## TaWSi (P3m1)
DFT (PBEsol) results
calculated density: 13.39 g/cm³
mean nearest-neighbour (NN) spacing: 2.555 Å
cell length a: 3.161 Å
cell parameter along the c axis: 5.630 Å
mean distance d_avg of the 6 nearest atoms from the Si site: 2.573 Å

## fluorite-type SrCl2 (Fm-3m)
DFT-LDA results
Poisson's ratio (Hill): 0.332
longitudinal wave velocity of the polycrystalline aggregate: 4.459 km s⁻¹
transverse sound velocity vt of the polycrystalline aggregate: 2.238 km s⁻¹
elastic-constant Debye temperature TD: 251.7 K
expt.: Poisson's ratio = 0.313 (fluorite, 300 K, Hill average of single-crystal constants, pulse ultrasonic elastic constants), longitudinal speed of sound = 4.152 km/s (fluorite, 300 K, isotropic Hill average from single-crystal constants, pulse ultrasonic elastic constants), transverse speed of sound = 2.178 km/s (fluorite, 300 K, Hill average from single-crystal constants, resonance), Debye temperature = 235.7 K (fluorite, 300 K, from elastic constants, from Hill average velocities, pulse ultrasonic elastic constants)

## AlB2-type HfB2 (P6/mmm)
DFT (PBE) results
lowest zone-centre optic mode frequency (negative when imaginary): 438.6 cm-1

## wurtzite ZnS (P63mc), -2% uniaxial strain along [0001]
PET-OMat-S (machine-learned potential) results
average lattice thermal conductivity at 300 K: 32.84 W/m·K
lattice thermal conductivity perpendicular to the c axis at 300 K: 33.21 W/m·K
lattice thermal conductivity κL along c at 300 K: 32.10 W/m·K
mean phonon thermal conductivity κph at 300 K, excluding phonon-isotope scattering: 36.17 W/m·K
expt.: ZnS (cubic, F-43m): thermal conductivity = 27 W/(m K) (single crystal, undoped); unstrained ZnS (wurtzite, P63mc): thermal conductivity = 27 W/(m K) (in the basal plane); unstrained ZnS (zincblende, F-43m): thermal conductivity = 26.4 W/(m K) (273 K, natural mineral)

## AlNbC2 (P-6m2)
DFT (PBEsol) results
average volume per atom: 11 Å^3/atom

## Ni2AgGe (Fm-3m), on the lattice of Ni2AgSn
DFT (PBE) results
magnetic moment: 0.0 μB/atom

## CaNi2Si2 (I4/mmm)
r2SCAN meta-GGA results
formation energy: -0.7 eV per atom

## calcite calcium carbonate (R-3c), at 5 GPa
r2SCAN meta-GGA results
calculated band-gap energy: 5.8 eV

## tantalum (Ta) (Im-3m), +1% biaxial strain in the (001) plane
PET-MAD-S 1.6 (machine-learned potential) results
average volume per atom: 18 Å^3/atom
expt.: unstrained Ta (Im-3m): volume = 18.06 Å³/atom (diffraction)

## AlGaN2 (R-3m)
DFT (PBEsol) results
remark: without LO-TO splitting
highest-frequency Γ mode without LO–TO splitting: 683 cm-1

## RuO2 (P42/mnm)
DFT (PBE) results
near-Fermi-level density of states (DOS, window half-width ≈ 0.2 eV): 0.559 states/eV per atom

## B3PAsSb (Imm2)
PBEsol+D3(BJ) results
electron band mass: 0.33 m_0